Simulation summary

Compound & Symmetry & System & Functional & Remark & Highest-frequency Γ mode without LO–TO splitting [cm⁻¹] & measured \\
\hline
Ge3Sn2Te5 & C2/m, #12 & - & MACE-MPA-0 (machine-learned potential) & without LO-TO splitting & 137 & - \\
B2In2P3Sb & Amm2, #38 & - & PET-OMat-S (machine-learned potential) & doubtful: it relaxed to a cell whose proportions differ from the given one's by over 8%; without LO-TO splitting & 659 & - \\
CaF2 & Fm-3m & - & DFT (PBEsol) & without LO-TO splitting & 320 & highest zone-centre phonon 323 cm⁻¹ (fluorite, single crystal, 300 K, Raman spectroscopy) \\
3R-WS2 & R3m & +1% biaxial strain in the (10-10) plane & PBE+D3(BJ) & without LO-TO splitting & 429 & unstrained WS2 (P63/mmc): highest zone-centre phonon 438.3 cm⁻¹ (powder, 300 K, infrared reflectance) \\
AlCuGd & P6_3/mmc, #194 & - & PET-OMat-S (machine-learned potential) & without LO-TO splitting & 275 & - \\
CdPbS2 & P4/mmm, #123 & at a pressure of 2 GPa & PET-MAD-S 1.6 (machine-learned potential) & without LO-TO splitting & 178 & - \\
Br3Cs2Na & P-3m1, #164 & - & DFT (PBEsol) & without LO-TO splitting & 141 & - \\
Br2O2PbZr & P4mm, #99 & - & PBE+D3(BJ) & without LO-TO splitting & 506 & - \\
GaN2Si & P6_3/mmc, #194 & - & PET-OMat-S (machine-learned potential) & without LO-TO splitting & 1073 & - \\
Heusler FeCo2In & Fm-3m & - & DFT (PBEsol) & without LO-TO splitting & 246 & - \\
CoPZr & F-43m, #216 & - & r2SCAN meta-GGA & without LO-TO splitting & 300 & - \\
GaN2Sc & R-3m, #166 & - & PET-OMAD-S (machine-learned potential) & without LO-TO splitting & 627 & - \\
MgZnO2 & P-6m2 & +1.6% uniaxial strain along [0001] & DFT (PBEsol) & without LO-TO splitting & 520 & - \\
HfMo2O8Sn & P-4m2, #115 & - & MACE-MPA-0 (machine-learned potential) & without LO-TO splitting & 621 & - \\
O8TiV2W & Pm, #6 & - & SevenNet-l3i5 (machine-learned potential) & without LO-TO splitting & 768 & - \\
AgAlCoTi & P4mm, #99 & - & MACE-MPA-0 (machine-learned potential) & without LO-TO splitting & 291 & - \\
BaCaO6Ti2 & P4mm, #99 & - & MACE-MPA-0+D3(BJ) (machine-learned potential) & without LO-TO splitting & 762 & - \\
Cl2Zn & - & 2D sheet, in-plane ε_xx = ε_yy = +1% & revPBE+D3(BJ) & without LO-TO splitting & 272 & - \\
alpha-Sn & Fd-3m & - & CHGNet 0.3.0 (machine-learned potential) & without LO-TO splitting & 137 & Sn (diamond cubic (alpha-Sn), Fd-3m): highest zone-centre phonon 198 cm⁻¹ (film, 300 K, Raman spectroscopy) \\
Ba2O6RuZr & C2/m, #12 & - & MACE-MPA-0 (machine-learned potential) & without LO-TO splitting & 633 & - \\
AlAs3Sb2 & P3m1, #156 & - & DFT (PBEsol) & without LO-TO splitting & 383 & - \\
CdO2Zn & P3m1, #156 & biaxially strained by +1% in the (0001) plane & PET-OMat-S (machine-learned potential) & without LO-TO splitting & 501 & - \\
HfNbSi4 & Amm2, #38 & - & PET-OMAD-S (machine-learned potential) & without LO-TO splitting & 446 & - \\
Au3Ag5 & Pm & - & EAM (force field) & without LO-TO splitting & 162 & - \\
O4SiTi & P-42_1m, #113 & - & DFT (PBE) & without LO-TO splitting & 834 & - \\
rock salt BHf & - & - & DFT (PBEsol) & without LO-TO splitting & 473 & - \\
N7Ti3Zr4 & C2/m, #12 & - & MACE-MPA-0 (machine-learned potential) & without LO-TO splitting & 517 & - \\
Co3Rh & P2_1/m, #11 & - & SevenNet-l3i5 (machine-learned potential) & without LO-TO splitting & 291 & - \\
hexagonal WC & P-6m2 & +1% biaxial strain in the (0001) plane, other dimensions held & PET-OMat-S (machine-learned potential) & without LO-TO splitting & 597 & - \\
AgI2In & I4/mcm, #140 & biaxially strained by +2% in the (110) plane & DFT (PBEsol) & without LO-TO splitting & 136 & - \\
InGaAl2Se6 & R3 & - & WC & without LO-TO splitting & 298 & - \\
C2HfMo & P4/mmm, #123 & - & DFT (PBEsol) & without LO-TO splitting & 686 & - \\